Calculated properties

With r²SCAN, we obtain for trigonal Sr2HgIn3 [P3m1, #156] a volume of 30 Å³/atom.
With r²SCAN, we obtain for trigonal scandium trichloride [P-31m, #162] a volume of 28 Å³/atom. Experimentally, ScCl3 (R-3) has a volume of 26.11 Å³/atom (293 K, diffraction).
With r²SCAN+rVV10, we obtain for rhombohedral Pb4Zr3TeO13 [R3m, #160] a volume of 15 Å³/atom.
With r²SCAN, we obtain for tetragonal ordered CdTe0.5Se0.5 [P-4m2, #115] a volume of 32 Å³/atom.